When neutral Si on the Ge site in SnGe$_{2}$SiO$_{8}$ in C2/m, no. 12 (36-atom simulation cell, with respect to the elemental phases) is calculated with DFT-PBEsol (remark: doubtful), the formation energy is -2.72 eV.

We ran DFT-PBE on AuCuSn$_{2}$ in Imm2, no. 44 and found that its volume per atom is 22.0 Å^3/atom.

When Ba$_{2}$SO$_{5}$ in C2/m, no. 12 is calculated with SevenNet-l3i5 (machine-learned potential), the volume per atom is 18.5 Å^3/atom.

We ran DFT (r2SCAN) on the (001) surface of pyrite-type palladium diselenide (12.5-Å-thick slab) and found that its work function φ is 5.05 eV. Experiment gives PdSe2 (puckered pentagonal layered, Pbca) a work function of 4.88 eV (film, 20 layers, Kelvin probe force microscopy).